Computed values

Compound  Symmetry  System  Functional  Remark  Result  measured
B2Al4N3Sb3  P3m1  -  r2SCAN  doubtful: it includes the strain energy of another functional's geometry  heat of formation -0.05 eV per atom  -
NaCl-type InSb  -  +0.5% (001) biaxial strain  LDA  -  average DOS within approximately ±0.2 eV of the Fermi level 0.595 states/eV per atom; mean Fermi speed 10.45 10⁵ m/s; strain energy 0.309 meV atom⁻¹; mean in-plane stress (negative in compression) 0.673 GPa  -
zinc selenide (ZnSe)  F-43m  cell parameters taken from ZnS  PET-OMAD-S (machine-learned potential)  -  arithmetic mean of the Voigt and Reuss shear moduli 23.80 GPa; polycrystalline Young's modulus (Hill) 67.05 GPa; C11 139.4 GPa; C12 114.2 GPa; C44 36.34 GPa  unstrained ZnSe (F-43m): shear modulus = 29 GPa (polycrystal, 298 K), C12 = 50.6 GPa (298 K); unstrained ZnSe (cubic ZnS structure, F-43m): C44 = 44.1 GPa; unstrained ZnSe (cubic, F-43m): C11 = 81 GPa (293 K); unstrained ZnSe (zincblende, F-43m): Young's modulus = 67 GPa
indium gallium aluminum phosphide (InGaAl2P4)  Cm  -  PBE+D3(BJ)  -  computed energy band gap 1.57 eV  -
wurtzite MgO  P63mc  -  PBEsol  -  C33 105.1 GPa; C44 61.56 GPa; νH 0.339; longitudinal sound speed in the polycrystalline material 7.716 km/s; aggregate shear-wave velocity VS 3.812 km/s; Debye temperature from elastic constants 559.1 K  MgO (Fm-3m): Debye temperature = 942 K (298 K, from elastic constants, sound velocities); MgO (cubic, Fm-3m): Poisson's ratio = 0.18; MgO (rock salt, Fm-3m): longitudinal speed of sound = 9.699 km/s (298 K, Hill average from single-crystal constants, ultrasonic pulse), transverse speed of sound = 6.046 km/s (298 K, Hill average of single-crystal elastic constants, ultrasonic pulse)
sodium mercury oxide (Na2HgO2)  I4/mmm  +1.6% (001) biaxial strain  PW91  -  conduction-band effective mass 0.56 m_e  -
stishovite (SiO2)  P42/mnm  -  CHGNet 0.3.0 (machine-learned potential)  -  volume 8.0 Å³ per atom  volume = 7.75 Å³/atom (diffraction)
Pb2CGe  P-4m2  -  r2SCAN  -  heat of formation 0.96 eV per atom  -
In3GaAsSb3  Pmm2  -0.8% uniaxial strain along [010]  PET-OMat-S (machine-learned potential)  -  volume 33.0 Å³ per atom  -
CdIn2Se2Te2  C2  [100] axis strained by +3%, remaining dimensions unchanged  PBEsol+D3(BJ)  -  hole conductivity effective mass (directional harmonic mean) 0.197 m_e; strain energy 7.047 meV atom⁻¹; uniaxial tensile stress (negative in compression) 2.208 GPa  -
GeSi2  P-3m1  -  GFN1-xTB (tight binding)  -  hole conductivity effective mass (directional harmonic mean) 0.231 m_e  -
RbI  Pm-3m  on the lattice of KI  GW (G0W0 from PBEsol)  -  computed energy band gap 5.74 eV  unstrained RbI (rocksalt, Fm-3m): band gap = 6.1 eV
BaSrFeBiO6  F-43m  at 4 GPa  PBEsol  not the ground state  max. atomic spin moment ms 2.278 μB  -
WCrTe4  P-6m2  -  optB88-vdW  doubtful: the run may have ended in a false, metastable or unconverged electronic or spin state  net spin moment 0.34 μB per atom  -
yttrium scandium nitride (YSc4N5)  I4/m  -  PBEsol  without LO-TO splitting  highest-frequency Γ mode without LO–TO splitting 566 cm^-1  -
Zn2STe  R3m  -1.6% (0001) biaxial strain  HSE06@PBE  -  computed lowest direct band-gap energy E_dir 1.089 eV  -
hafnium molybdenum nitride (HfMoN2)  P-6m2  -  LDA  doubtful: it includes the strain energy of another functional's geometry  heat of formation -1.54 eV per atom  -
InAlO3  R32  -  MACE-MPA-0+D3(BJ) (machine-learned potential)  -  arithmetic mean of the Voigt and Reuss shear moduli 89.64 GPa; polycrystalline Young's modulus (Hill) 233.1 GPa; C11 345.8 GPa; C12 163.9 GPa; C13 116.6 GPa; C33 283.3 GPa  -
nickel aluminum carbide (Ni9Al3C)  P4/mmm  -1.2% (001) biaxial strain  PBE  -  out-of-plane strain ε⊥ for the (001) orientation 1.504 %  -
lithium osmium iron nitride (Li2OsFeN6)  R-3  at 16 GPa  LDA  -  average DOS within approximately ±0.2 eV of the Fermi level 0.585 states/eV per atom; max. atomic spin moment ms 0.001 μB  -
Ag2GeO3  Cmc21  -  PBEsol  -  mass per unit volume 6.647 g/cm³; average nearest-neighbour interatomic distance 1.925 angstrom; lattice constant a 9.669 angstrom; unit cell dimension b 6.735 angstrom; unit cell dimension c 5.161 angstrom; average distance from the Ag site to its 4 nearest neighbors 2.399 angstrom  -
strontium calcium fluoride (SrCaF4)  P4/nmm  -  vdW-DF-cx  -  frequency of the lowest Γ-point optical mode (negative values denote imaginary frequencies) 80.66 cm^-1  -
3R-WS2  R3m  -1.6% uniaxial strain along [11-20]  PBE+D3(BJ)  without LO-TO splitting  highest-frequency Γ mode without LO–TO splitting 434 cm^-1  unstrained WS2 (P63/mmc): highest zone-centre phonon = 438.3 cm⁻¹ (powder, 300 K, infrared reflectance)
yttrium scandium indium nitride (YSc4InN6)  Cm  -3% uniaxial deformation along [010]  r2SCAN  -  hole conductivity effective mass (directional harmonic mean) 0.425 m_e; strain energy 11.87 meV atom⁻¹; uniaxial tensile stress (negative in compression) -10.59 GPa  -
GaSb-I  -  -1.5% uniaxial deformation along [110]  PET-MAD-S 1.6 (machine-learned potential)  -  volume 28.7 Å³ per atom  -
InGaO3  Pnma  -  HSE03  -  computed energy band gap 3.15 eV  InGaO3 (β-Ga2O3 type, C2/m): band gap = 3.3 eV (approximate)
Ge8SiC  Imm2  [100]–[010] shear strain: +3.38%  GFN1-xTB (tight binding)  -  average DOS within approximately ±0.2 eV of the Fermi level 0.057 states/eV per atom; strain energy 2.361 meV atom⁻¹; τ 1.040 GPa  -
gallium aluminum phosphide (Ga4Al3P7)  R3m  -1% (0001) biaxial strain  PET-OMat-S (machine-learned potential)  -  strain energy 2.385 meV atom⁻¹; mean in-plane stress (negative in compression) -1.868 GPa  -
C11b Cr2Al  I4/mmm  -1% uniaxial deformation along [110]  RPBE  -  volume 12.8 Å³ per atom  -
PtPdSi2  Pmc21  -  LDA  -  average DOS within approximately ±0.2 eV of the Fermi level 0.255 states/eV per atom  -
cesium rubidium hydride (CsRb3H4)  Pm-3m  -  PBEsol  -  computed lowest direct band-gap energy E_dir 2.242 eV  -
rhenium molybdenum oxide (ReMoO6)  P4/mmm  at 2.5 GPa  PBEsol  -  volume 13.3 Å³ per atom  -